Simulation summary

When Ag2Li (space group P-62m) (-3.6% [1-100] uniaxial strain) is calculated with PBE (remark: doubtful: the k-mesh, or the interpolation on it, may be too coarse), the average DOS within approximately ±0.2 eV of the Fermi level is 0.253 states/eV per atom. When AlFe2Y2Sb (space group Amm2) is calculated with PBEsol, the average DOS within approximately ±0.2 eV of the Fermi level is 1.015 states/eV per atom, the spin polarization around the Fermi energy is -10.78 % and the maximum spin magnetic moment on a single atom is 1.699 μB. We ran LDA on GaSbP2 (space group P3m1) and found that its average DOS within approximately ±0.2 eV of the Fermi level is 0.363 states/eV per atom. When a 2D sheet of FeMg2O6 is calculated with BLYP, the average DOS within approximately ±0.2 eV of the Fermi level is 0.587 states/eV per atom and the maximum spin magnetic moment on a single atom is 2.306 μB. When RuRe (space group R-3m) is calculated with optB86b-vdW, the average DOS within approximately ±0.2 eV of the Fermi level is 0.994 states/eV per atom and the ⟨vF⟩ is 5.674 10⁵ m/s. When β-FeB (biaxially strained by +2.4% in the (001) plane) is calculated with PBE, the average DOS within approximately ±0.2 eV of the Fermi level is 0.801 states/eV per atom, the spin polarization around the Fermi energy is -69.20 %, the maximum spin magnetic moment on a single atom is 1.267 μB and the avg. in-plane stress (+ = tension) is 11.39 GPa. Measurements on unstrained FeB (Pnma) find an ordered moment of 1.1 μB (for Fe, 4 K, magnetisation). When AlB2-type ZrB2 is calculated with PBE, the average DOS within approximately ±0.2 eV of the Fermi level is 0.105 states/eV per atom, the isotropically averaged Drude plasma energy is 4.360 eV, the intraband plasma frequency ωp (E ∥ ab) is 4.426 eV, the intraband plasma energy for polarisation parallel to the c axis is 4.225 eV, the product of resistivity and electron mean free path, averaged over directions is 23.46 10⁻¹⁶ Ω m² and the ab-plane ρ × λ is 22.71 10⁻¹⁶ Ω m². When SnPdAg2 (space group Pm) (-3% [001] uniaxial strain) is calculated with revPBE, the average DOS within approximately ±0.2 eV of the Fermi level is 0.343 states/eV per atom. We ran PBEsol on Y2NP (space group R-3m) (+0.8% uniaxial strain along [1-100]) and found that its average DOS within approximately ±0.2 eV of the Fermi level is 0.133 states/eV per atom, its energy difference ΔE with respect to the unstrained lattice is 0.494 meV per atom and its uniaxial stress (tension positive) is 1.176 GPa. When Al5CuCo (space group Cm) is calculated with SCAN, the average DOS within approximately ±0.2 eV of the Fermi level is 0.409 states/eV per atom. We ran PBEsol on NiSi (space group Pmmn) (+1% uniaxial strain along [010]) and found that its average DOS within approximately ±0.2 eV of the Fermi level is 0.275 states/eV per atom and its ⟨vF⟩ is 5.866 10⁵ m/s. We ran PBE on KHg2 (space group Imma) (+1.2% uniaxial strain along [100]) and found that its average DOS within approximately ±0.2 eV of the Fermi level is 0.519 states/eV per atom, its energy difference ΔE with respect to the unstrained lattice is 0.181 meV per atom and its uniaxial stress (tension positive) is 0.133 GPa. We ran PBEsol on MnRh (space group P4/mmm) (remark: not the ground state) and found that its average DOS within approximately ±0.2 eV of the Fermi level is 1.008 states/eV per atom, its ⟨vF⟩ is 4.923 10⁵ m/s, its spin polarization around the Fermi energy is 24.29 % and its maximum spin magnetic moment on a single atom is 1.299 μB. In experiments on it, the ordered moment is 2.3 μB (tetragonal CuAu (L1_0) type, for Mn, 77 K, neutron diffraction). We ran PBE on L1₀-ordered AuAg and found that its average DOS within approximately ±0.2 eV of the Fermi level is 0.287 states/eV per atom and its ⟨vF⟩ is 12.22 10⁵ m/s. When Ni2CaAs2 (space group I4/mmm) is calculated with PBE, the average DOS within approximately ±0.2 eV of the Fermi level is 0.488 states/eV per atom. We ran PBEsol on NbBiPb2O6 (space group P4/mmm) (in the unit cell of Ba2BiNbO6) and found that its average DOS within approximately ±0.2 eV of the Fermi level is 0.175 states/eV per atom.